Simulation summary

[HSEsol] CaSc2Cu9 [C2/m], neutral Sc antisite on the Cu site (site 3 of 3), 36-site supercell (remark: doubtful: the k-mesh, or the interpolation on it, may be too coarse): D(E) averaged from about 0.4 eV below to about 0.4 eV above EF = 0.469 states/eV per atom
[rev-vdW-DF2] CaCu2O3 [Pmmn]: D(E) averaged from about 0.4 eV below to about 0.4 eV above EF = 0.280 states/eV per atom
[HSE] Sc2Pt3Al [R-3m], neutral Al-on-Pt antisite, 24-atom cell: D(E) averaged from about 0.4 eV below to about 0.4 eV above EF = 0.371 states/eV per atom
[HISS] ScAl2 [P63/mmc]: D(E) averaged from about 0.4 eV below to about 0.4 eV above EF = 0.442 states/eV per atom
[optPBE-vdW] NbRhP [Pnma]: D(E) averaged from about 0.4 eV below to about 0.4 eV above EF = 0.627 states/eV per atom
[GGA-PBEsol] Ca3Pd2Au7 [C2/m]: D(E) averaged from about 0.4 eV below to about 0.4 eV above EF = 0.375 states/eV per atom
[r²SCAN+D3(BJ)] Hf2SnSe4Te2 [P3m1], substitutional La on the Hf site (next to 6 Se), 1-in-8 replacement: D(E) averaged from about 0.4 eV below to about 0.4 eV above EF = 0.232 states/eV per atom
[GGA-PBEsol] AlB2-type MnB2 [P6/mmm]: D(E) averaged from about 0.4 eV below to about 0.4 eV above EF = 0.269 states/eV per atom, largest local magnetic moment (spin contribution) = 2.135 μ_B; vs measured: ordered moment = 2.6 μB (powder, for Mn, neutron diffraction)
[LDA] V3NiO8 [C2]: D(E) averaged from about 0.4 eV below to about 0.4 eV above EF = 0.511 states/eV per atom, largest local magnetic moment (spin contribution) = 0.000 μ_B
[r²SCAN] Ca2AgGa5 [Cmcm]: D(E) averaged from about 0.4 eV below to about 0.4 eV above EF = 0.294 states/eV per atom, VRH shear modulus G = 34.35 GPa, Young's modulus (Voigt–Reuss–Hill average) = 86.26 GPa, Poisson's ratio from the Hill-averaged bulk and shear moduli = 0.256, longitudinal acoustic velocity (polycrystalline average) = 4.392 km s⁻¹, vt (polycrystal) = 2.516 km s⁻¹
[HSE] V3Mo2 [R-3m], neutral vanadium antisite on the Mo site, 35-site supercell: D(E) averaged from about 0.4 eV below to about 0.4 eV above EF = 0.766 states/eV per atom
[r²SCAN] Ti6O [C2/m], substitutional Cl on the O site, 1-in-4 replacement: D(E) averaged from about 0.4 eV below to about 0.4 eV above EF = 0.846 states/eV per atom
[vdW-DF3-opt1] La4SnAsS2 [P2/m], neutral H interstitial defect, 32-site supercell: D(E) averaged from about 0.4 eV below to about 0.4 eV above EF = 0.336 states/eV per atom
[r²SCAN] Fe5Pt4Pd [C2/m], neutral Pd-on-Pt antisite (next to 8 Fe and 4 Pt), 30-atom cell: D(E) averaged from about 0.4 eV below to about 0.4 eV above EF = 0.595 states/eV per atom, spin polarization near EF = -50.59 %, cell spin magnetic moment = 52.23 μ_B, largest local magnetic moment (spin contribution) = 3.204 μ_B
[optB88-vdW] HfWSi [Pnma]: D(E) averaged from about 0.4 eV below to about 0.4 eV above EF = 0.404 states/eV per atom
[HISS] Pd5HgAs [P4/mmm], substitutional Cu on the Pd site (12-fold site), 1-in-20 replacement: D(E) averaged from about 0.4 eV below to about 0.4 eV above EF = 0.217 states/eV per atom